Calculated properties

When PbZnSSe (Cm) is calculated with HSE, the calculated lowest direct bandgap is 1.871 eV.
When Pt4Au3Sn (I4/mmm) is calculated with r²SCAN, the enthalpy of formation is -0.12 eV atom⁻¹.
We ran GW (G0W0@r2SCAN) on Pb3CdS2Se2 (R3m) ((11-20) in-plane biaxial strain of -2.25%) and found that its calculated energy band gap is 0.96 eV.
When Rh3Sn4 (R-3m) is calculated with GGA-PBEsol, the lattice parameter a is 4.532 Å, the c-axis lattice parameter is 21.99 Å, the mass density is 9.980 g/cm^3 and the mean NN distance is 2.729 Å.
We ran LDA on BaSrCo4P8 (P4/mmm) ((001) in-plane biaxial strain of +2%) (remark: doubtful) and found that its ΔE vs. the undeformed cell is 9.268 meV atom⁻¹.
When Be2STe (Pmc2_1) is calculated with MACE-MPA-0 (machine-learned potential), the lowest ω_opt(Γ) (< 0 if imaginary) is 76.19 1/cm.
We ran SevenNet-0 (machine-learned potential) on Ir5Ru7 (P3m1) and found that its elastic stiffness c44 is 54.13 GPa, its ν_VRH is 0.418, its polycrystalline longitudinal sound velocity is 4.825 km s⁻¹, its polycrystalline shear wave velocity is 1.807 km s⁻¹ and its θ_D from elastic constants is 251.8 K.
When Ag3TeSe4 (Imma) is calculated with PET-OMAD-S (machine-learned potential), the volume per atom is 21.6 Å³/atom.
We ran PET-OMAD-S (machine-learned potential) on Ga2Al5As4Bi3 (R3m) and found that its enthalpy of formation is -0.13 eV atom⁻¹.
We ran PET-OMat-S+D3(BJ) (machine-learned potential) on CH3I (P2_1/c) (remark: doubtful: it relaxed to a cell whose proportions differ from the given one's by over 8%) and found that its volume per atom is 16.2 Å³/atom.
When Cu9Hg2Ge (P4/mmm) is calculated with HSE, the bulk modulus K is 115 GPa.
When CaPd3Ge (Imma) is calculated with r²SCAN, the enthalpy of formation is -0.62 eV atom⁻¹.
When Ba2AgAu4Sb3 (P-4m2) is calculated with GGA-PBEsol, the volume per atom is 25.1 Å³/atom.
When Na2Se (P6_3/mmc) is calculated with GGA-PBEsol, the θ_D from elastic constants is 199.4 K.
When C29H23OP (Cc) (pressurized to 0.5 GPa) is calculated with HSE06+D3(BJ) (remark: doubtful: the cell isn't fully relaxed; without LO-TO splitting), the ω_max(Γ) is 3241 1/cm.
When FeSi2 (Cmce) (-2% biaxial strain in the (010) plane) is calculated with r²SCAN, the hole conductivity effective mass (directional harmonic mean) is 0.276 m_0, the ΔE vs. the undeformed cell is 13.33 meV atom⁻¹ and the mean in-plane stress σ_∥ (positive = tensile) is -9.106 GPa. Experiment gives unstrained FeSi2 (Cmce) a hole mass of 0.9 m_e (multi-band fit to Udono's measured conductivity).